rMS-RPBEl predicts that monoclinic Sr2Sc4SO7 (C2/m) has a computed electronic band gap of 2.2 eV.
SevenNet-0 (machine-learned potential) predicts that orthorhombic AgCu3(110) (Imma) (film 7.9 angstroms in thickness) has a surface energy γ of 1.3 J/m2.
r2SCAN+D3(BJ)-ATM gives the (010) surface of Ca2VO4 (Pbam) (9.2 Å film) an electron affinity of 1.7 eV.
DFT (PBEsol) predicts that a neutral K-site vacancy in trigonal K2PdF6 (P-3m1) (27 atoms per supercell, pure elements as reference) has an E_f of 6.0 eV.
r2SCAN meta-GGA predicts that Mo replacing Cr (site 2 of 4) in trigonal Ta3Cr8Ga (P3m1) (1 out of 24) has a mean density of states in a window of roughly ±0.4 eV centred on E_F of 0.725 states/eV per atom.
optB88-vdW predicts that a neutral Pt vacancy (next to 4 S and 2 Se) in Pt2S2SeTe (P2/m) (24-atom cell) has a mean density of states in a window of roughly ±0.4 eV centred on E_F of 0.422 states/eV per atom.
SG4 gives monoclinic RuOsTe4(110) (P2/m) (film 12.8 angstroms in thickness) an electron affinity of 4.1 eV.
HSE06 hybrid DFT predicts that Mn replacing Ag in rhombohedral AgInSe2 (R-3m) (1 out of 7) has a mean density of states in a window of roughly ±0.4 eV centred on E_F of 0.078 states/eV per atom, a DOS spin polarization near E_F of -0.21 %, a total magnetization of the cell of 5.045 Bohr magnetons and a maximum spin magnetic moment on a single atom of 4.571 Bohr magnetons.
r2SCAN meta-GGA predicts that Pt replacing Au in orthorhombic Sr4AuZn3 (Pmm2) (1 out of 4) has a mean density of states in a window of roughly ±0.4 eV centred on E_F of 0.722 states/eV per atom.
HSE06 hybrid DFT predicts that Nb replacing Zr in orthorhombic K2Ag2ZrTe4 (C222) (1 out of 4) has a computed gap between the highest occupied and lowest unoccupied levels of 1.012 eV, a total magnetization of the cell of 1 Bohr magnetons and a maximum spin magnetic moment on a single atom of 0.751 Bohr magnetons.
r2SCAN+rVV10 gives tetragonal BaMnFeP2(100) (I-4m2) (film 3.8 angstroms in thickness) (remark: doubtful: it includes the strain energy of another functional's geometry) a surface energy γ of 1.0 J/m2.
DFT (PBEsol) gives Cd replacing Cu in rhombohedral AgCu (R-3m) (1 out of 16) a substitutional energy of -0.4 eV.
DFT-LDA gives hexagonal IrPd5(11-20) (P-6m2) (film 5.5 angstroms in thickness) (remark: doubtful: it includes the strain energy of another functional's geometry) a surface energy γ of 2.5 J/m2.
MS-B86bl gives Ge substituting for Al in MoSi2-type Au2Al (I4/mmm) (1 in 16) (remark: doubtful: it includes the strain energy of another functional's geometry) a substitutional energy of 1.5 eV.
r2SCAN meta-GGA predicts that Se replacing Cl (4-fold site) in orthorhombic MgH2OCl2 (Pnma) (doped with 6.25% selenium) has a total magnetization of the cell of 1.002 Bohr magnetons and a maximum spin magnetic moment on a single atom of 0.523 Bohr magnetons.
BEEF-vdW predicts that monoclinic CaZrAsPO8 (Cm) has an E_mix (ref. CaZrP2O8 and CaZrAs2O8, both C2/m) of 5.485 meV atom⁻¹.
HSE06 hybrid DFT predicts that Mg substituting for In (site 1 of 2) in ZnIn2GeO6 (R3) (1 in 8) (remark: doubtful: the run may have ended in a false, metastable or unconverged electronic or spin state) has a computed width of the largest electronic gap close to E_F of 3.232 eV, a computed gap between the highest occupied and lowest unoccupied levels of 0.000 eV and a maximum spin magnetic moment on a single atom of 0.107 Bohr magnetons.
HSE06 hybrid DFT predicts that tetragonal Ta2RuNiSn2 (I-42d) has a computed electronic band gap of 0.6 eV.
DFT (PBEsol) predicts that hexagonal Mg14InBi (P-6m2) has a mean density of states in a window of roughly ±0.4 eV centred on E_F of 0.425 states/eV per atom.
PET-OMat-S (machine-learned potential) gives Cu3Sc2AlSiSe8 (P-4) a ΔH_f of -0.8 eV per atom.
HSE06 hybrid DFT predicts that monoclinic ordered AgTe0.5S1.5 (Cc) has a computed electronic band gap of 2.5 eV.
HSE06 hybrid DFT gives orthorhombic ordered Ba0.5Ca1.5Ge(010) (Pmc21) (film 9.0 angstroms in thickness) a valence band maximum below the vacuum level of 2.9 eV.
DFT (PBEsol) predicts that a neutral Sb-on-S antisite defect in cubic Pd3Sb2S2 (I213) (28-atom supercell) has a mean density of states in a window of roughly ±0.4 eV centred on E_F of 0.356 states/eV per atom.
DFT (PBEsol) predicts that the (010) surface of ZrTiMo2C4 (C2/m) (6.2 Å film) has a surface energy γ of 3.1 J/m2.
vdW-DF3-opt1 predicts that monoclinic TaWS3Se (Cm) has a bulk elastic modulus of 56 GPa.
DFT (PBEsol) predicts that the (110) surface of Ti2WAl (Fm-3m) (11.1 Å film) has a work function Φ of 4.5 eV.
MS-PBEl predicts that cubic SrNiO3 has a DOS spin polarization near E_F of -17.68 %.
HISS gives tetragonal CrRh8(110) (I4/mmm) (film 11.3 angstroms in thickness) a mean density of states in a window of roughly ±0.2 eV centred on E_F of 0.758 states/eV per atom.
DFT-LDA predicts that I replacing Te (site 2 of 2) in monoclinic Cu2CdSnSTe3 (Cm) (1 out of 12) has a computed width of the largest electronic gap close to E_F of 0.325 eV and a computed gap between the highest occupied and lowest unoccupied levels of 0.000 eV.
r2SCAN+D3(BJ)-ATM predicts that neutral H in an interstitial position in tetragonal BaCuGa3 (I4mm) (25-atom supercell) has a mean density of states in a window of roughly ±0.4 eV centred on E_F of 0.388 states/eV per atom.
When Sb2SeTe2 (R-3m) is measured, the volume is 30.32 Å³/atom (302 K, diffraction). PET-OMAD-S+D3(BJ) (machine-learned potential) predicts that triclinic Sb2SeTe2 (P-1) has an atomic volume of 28 Å³ per atom.
HSE06 hybrid DFT predicts that InGaAs2 (Amm2) has a mean density of states in a window of roughly ±0.4 eV centred on E_F of 0.272 states/eV per atom.